Computed values

| crystal | symmetry | system | method | remark | result | lab value |
|---|---|---|---|---|---|---|
| Mg3RhCu2 | - | (110)-oriented film, about 9 Å thick, with In for the outermost Mg | HSEsol | - | theoretical electronic band gap 0.00 eV | - |
| CaNiPN | P4/nmm | (100)-oriented surface, 10.9 Å film | WC | - | work function φ 3.31 eV | - |
| CaMg5Se6 | C2/m | (010)-oriented surface, 11.7 Å film | GGA-PBEsol | - | E_vac − E_VBM 5.08 eV | - |
| WPd4 | I4/m | (001)-oriented surface, 3.8 Å film | WC | - | work function φ 4.94 eV | - |
| Mg2PdBi | P4/mmm | (110)-oriented surface, 4.6 Å film | r²SCAN | - | surface energy 0.69 J/m2 | - |
| Sc4PdNi3 | R-3m | (10-10)-oriented surface, 3.9 Å film | DFT-LDA | doubtful: it includes the strain energy of another functional's geometry | surface energy 1.89 J/m2 | - |
| LaPdIn2 | Cmcm | (001)-oriented surface, 11.2 Å film | HSE | - | theoretical electronic band gap 0.00 eV | - |
| Ba2H3I | P-3m1 | V_I×, 24-atom cell, from the pure elements | WC | doubtful: it includes the strain energy of another functional's geometry | E_form 3.78 eV | - |
| Sr2Zr3O8 | C2/m | (110) surface, 11.2 Å film | HISS | - | conduction band minimum below the vacuum level 1.24 eV | - |
| B11 TiAu | P4/nmm | (100) surface, 9.9 Å film | HSE | - | density of electronic states g(E) within roughly 0.2 eV on either side of the Fermi level 0.521 states/eV per atom | - |
| Nb4SnC2P | P-6m2 | (11-20)-oriented surface, 8.1 Å film | mBEEF | - | work function φ 4.06 eV | - |
| Mg3RuPd2InGe2 | Amm2 | - | SOGGA | - | E_f -0.44 eV per atom | - |
| YAgCuIn | F-43m | (110)-oriented surface, 7.1 Å film | HSE | doubtful: it includes the strain energy of another functional's geometry | surface energy 1.16 J/m2 | - |
| AuSn4Sb5 | Fmmm | - | GGA-PBEsol | - | theoretical electronic band gap 0.00 eV | - |
| Heusler MnCo2Ge | - | In_Ge, 1 in 8 | r2SCAN+rVV10 | - | substitution energy E_sub 1.38 eV | - |
| GaAl5 | P-3m1 | - | PET-OMat-S (machine-learned potential) | - | E_f 0.02 eV per atom | - |
| Mn2CoGa | F-43m | - | PBEsol+DMFT | - | largest screened d-shell local moment in the paramagnetic phase 3.244 Bohr magnetons; largest equal-time local magnetic moment of any d shell 3.477 Bohr magnetons | - |
| CeNi2Al3 | P6/mmm | neutral Ce vacancy, 36-atom cell, from the pure elements | r²SCAN | - | E_form 4.93 eV | - |
| HoAgTe2 | P-421m | (100)-oriented surface, 3.5 Å film | WC | - | net magnetization 1.00 μB per atom | - |
| TaGaOCl4 | C2 | 2D sheet, 1 layer | rVV10 | - | conduction band minimum below the vacuum level 5.25 eV | - |
| Au4AgCu2Sn5 | P3m1 | V_Au× (site 2 of 4), 36-atom cell | optPBE-vdW | - | density of electronic states g(E) within roughly 0.4 eV on either side of the Fermi level 0.400 states/eV per atom | - |
| CoNiCu6 | P3m1 | (11-20)-oriented surface, 5.0 Å film | r²SCAN | - | net magnetization 0.30 μB per atom | - |
| Al2PSb | Pmn21 | - | vdW-DF2 | - | compression modulus 54 GPa | - |
| Y8GeTe3Se3 | R-3m | I substituting for Te, 1 in 6 | MACE-MPA-0 (machine-learned potential) | - | substitution energy E_sub 1.20 eV | - |
| Pd2Cu2Sn | C2/m | (010)-oriented surface, 8.0 Å film | HSE | - | work function φ 4.58 eV | - |
| YHfB4 | P-3m1 | - | TM | - | density of electronic states g(E) within roughly 0.4 eV on either side of the Fermi level 0.225 states/eV per atom | - |
| BaSi2 | P4332 | - | HSE | - | theoretical minimum direct band gap 0.367 eV | BaSi2 (Pnma): smallest direct gap = 1.39 eV (film, 500 nm, 295 K, direct absorption edge from photocurrent spectrum) |
| Hf3Zr3CN3 | Cm | Ta_Hf (next to 3 N), 1 in 9 | MS-B86bl | - | density of electronic states g(E) within roughly 0.4 eV on either side of the Fermi level 0.450 states/eV per atom | - |
| InGa2Al5P8 | Pm | Al_Ga× (site 1 of 2), 32-atom cell | r2SCANh | - | theoretical maximum gap around the Fermi energy 2.401 eV; theoretical electronic gap between occupied and empty levels 2.401 eV | - |
| Ti5Se4 | I4/m | Sr_Ti (12-fold site), 1 in 15 | r²SCAN | - | substitution energy E_sub 3.77 eV | - |
| titanium | R-3m | (11-20)-oriented surface, 4.3 Å film | EAM (force field) | - | surface energy 1.53 J/m2 | Ti (phase not stated): mean surface energy = 1.69 J/m² (solid-vapor, at the melting point) |
| Y3GaS6 | Cmc21 | Sn_Ga, 1 in 4 | r²SCAN | - | unit cell dimension a 10.69 Å; unit cell dimension b 13.32 Å; c 6.520 Å; average distance from the dopant site to its 4 nearest neighbors 2.533 Å; relative variation of the volume per atom 1.200 % | - |